* PtTe2 (Pa-3): PBEsol calculated bandgap energy 0.0 eV [measured: PtTe2 (1T monolayer, P-3m1): band gap 0.51 eV (monolayer, film, scanning tunneling spectroscopy)]
* C22H12N2O2S (P-1), at 3 GPa: r2SCAN+D3(BJ) calculated bandgap energy 0.7 eV
* Hf5Au3 (P4/mmm), +4.5% shear strain between [110] and [001]: r2SCAN calculated bandgap energy 0.0 eV
* Sn2HfF8 (C2/m), -1.5% isotropic strain within the (001) plane: LDA calculated bandgap energy 3.8 eV
* KTlInTiCl6 (R3), ε_biax = +2% in the (11-20) plane, all other strains zero: HSE06 calculated bandgap energy 2.6 eV
* neptunium tribromide (P63/m): HSE03 calculated bandgap energy 3.0 eV
* ordered Hf0.5Zr0.5O2 (P21/c): HSE06@PBE calculated bandgap energy 5.7 eV
* Bi4SeS2 (R-3m): r2SCAN+SOC calculated bandgap energy 0.0 eV
* Hf2TaRu (P4/mmm): r2SCAN calculated bandgap energy 0.0 eV
* CaSnI4 (C2/m): DD-RSH-CAM calculated bandgap energy 3.3 eV
* SrNiMnGe2 (I-4m2), -1.5% biaxial strain in the (110) plane: GAM calculated bandgap energy 0.0 eV
* LiCrS2 (C2/m), at 3 GPa: HSEsol (remark: doubtful: the k-points may have missed a band edge, or a crossing of bands) calculated bandgap energy 2.1 eV
* ZrPt2Se6 (C2/m), ε_biax = +2.4% in the (001) plane, all other strains zero: PBEsol0 calculated bandgap energy 1.6 eV
* C9H11NO3 (P1): evGW0@r2SCAN calculated bandgap energy 6.3 eV
* Cs2ZnCl3F2 (Amm2), +1% strain applied along the [010] axis: OFR2 calculated bandgap energy 0.0 eV
* ordered Ga0.5Al0.5P0.5As0.5 (Pmm2), ε_biax = +2.25% in the (100) plane, all other strains zero: HSE06 calculated bandgap energy 1.8 eV
* ordered HgS0.25Se0.5Te0.25 (R3m): AK13 calculated bandgap energy 0.0 eV
* mercurous sulfate (P2/c): r2SCAN+D3(BJ) calculated bandgap energy 2.3 eV
* TiFe2Sn (P4/mmm), at the lattice parameters of TiFe2Al: PBEsol calculated bandgap energy 0.0 eV
* Ru2FeAl (Fm-3m), -0.8% isotropic strain within the (110) plane: HSE06 (remark: not the ground state) calculated bandgap energy 0.0 eV
* Nb2WGe2 (P4/mbm): PBEsol calculated bandgap energy 0.0 eV
* BaBe2MgB2O6F2 (P-3): DD-r2SCANH calculated bandgap energy 10.2 eV
* ordered Ta4CoAl0.5Ga0.5 (P422), ε_biax = -3% in the (001) plane, all other strains zero: HISS calculated bandgap energy 0.0 eV
* PtSi2O4 (P21/c): GW (G0W0 from HSE06) calculated bandgap energy 2.9 eV